Calculated properties

crystal & symmetry & system & theory & remark & mean electron mass [m_e] & experiment \\
\hline
O$_{6}$Pb$_{2}$SnZr & R3m, no. 160 & - & r²SCAN & - & 0.36 & - \\
KLaO$_{6}$Sn$_{2}$ & P4/mmm, no. 123 & - & GGA-PBEsol & - & 0.21 & - \\
S$_{8}$Sn$_{3}$Zr & R$\bar{3}$m, no. 166 & -3% uniaxial strain along [0001], other dimensions held & RPBE & - & 0.17 & - \\
Na$_{2}$O$_{3}$Si & Cmc2$_{1}$, no. 36 & +1.2% biaxial strain in the (010) plane & GLLB-SC & - & 0.55 & - \\
Cd$_{2}$SSe & P3m1, no. 156 & - & GGA-PBE & - & 0.08 & - \\
paraelectric LiNbO$_{3}$ & - & at 4 GPa & GGA-PBEsol & - & 0.59 & - \\
high quartz (O$_{2}$Si) & - & +1% uniaxial strain along [0001] & GGA-PBEsol & - & 0.52 & O2Si (amorphous): electron mass 0.5 m_e (film, tunnelling effective mass, thermally grown thin oxide, Fowler-Nordheim tunnelling) \\
Al$_{4}$AsP$_{3}$ & Amm2, no. 38 & - & r²SCAN & - & 0.31 & - \\
YScSi2O7 & C2/c & C2 order with 33% unlike pairs & r²SCAN & - & 2.79 & - \\
GaInO$_{6}$Y$_{2}$ & P$\bar{6}$m2, no. 187 & +3% biaxial strain in the (0001) plane & SCAN & - & 0.40 & - \\
Sc2InGaO6 & Cm & +2.4% biaxial strain in the (001) plane, other dimensions held & GGA-PBEsol & - & 0.42 & - \\
CdTe$_{2}$Zn & P3m1, no. 156 & +0.8% uniaxial strain along [1-100] & GGA-PBEsol & - & 0.07 & - \\
Na2ZrMoO6 & R3 & - & GGA-PBEsol & doubtful & 0.81 & - \\
MgZrO3 & I4/mcm & - & DFT-LDA & - & 0.33 & - \\
Bi$_{2}$STe$_{2}$ & - & 2D sheet & PBE+D4 & - & 0.10 & - \\
24R-SZn & - & +1.5% biaxial strain in the (11-20) plane & GGA-PBE & - & 0.16 & unstrained SZn (F-43m): electron mass 0.2 m_e (infrared cyclotron resonance in pulsed fields) \\
Al$_{3}$AsP$_{2}$ & P3m1, no. 156 & - & DFT-LDA & - & 0.32 & - \\
Al$_{4}$BN$_{6}$Y & P3m1, no. 156 & - & AM05 & doubtful & 1.56 & - \\
HfCl4 & P2/c & - & rev-vdW-DF2 & - & 2.30 & - \\
Ba1 Ca1 O6 Ti2 & No. 123 & +1.6% uniaxial deformation along [110], cell otherwise fixed & r²SCAN & - & 0.63 & - \\
Cl$_{4}$Zr & P2/c, no. 13 & - & PBE+D3(BJ) & doubtful & 3.06 & - \\
Hf$_{3}$O$_{8}$Sn & I$\bar{4}$2m, no. 121 & - & GLLB-SC & - & 0.68 & - \\
BrCsF & I4/mmm, no. 139 & -0.75% biaxial strain in the (001) plane & GGA-PBEsol & - & 1.28 & - \\
Al$_{4}$As$_{2}$NP & R3m, no. 160 & - & r²SCAN & doubtful: the gap is so narrow that the bands may be inverted & 0.14 & - \\
InGa2P3 & Cm & +1.5% uniaxial strain along [100] & GGA-PBEsol & - & 0.11 & - \\
MgO$_{2}$Zn & Cmmm, no. 65 & - & GGA-PBE & - & 0.28 & - \\
AlBiO$_{3}$ & R3m, no. 160 & - & GLLB-SC & - & 0.37 & - \\
YOCl & Cmme & on the lattice of NdOCl & GGA-PBE & doubtful & 1.03 & - \\
HfMg$_{2}$O$_{6}$Ti & Pmm2, no. 25 & - & GGA-PBE & - & 0.50 & - \\
YScAl2N4 & Cm & - & GGA-PBE & - & 0.38 & - \\
GeMgO$_{3}$ & R$\bar{3}$, no. 148 & on the lattice of MgSiO3 & DFT-LDA & - & 0.40 & - \\
Ge$_{2}$SbScTe$_{5}$ & P3m1, no. 156 & -0.5% biaxial strain in the (0001) plane & GGA-PBE & doubtful & 0.25 & - \\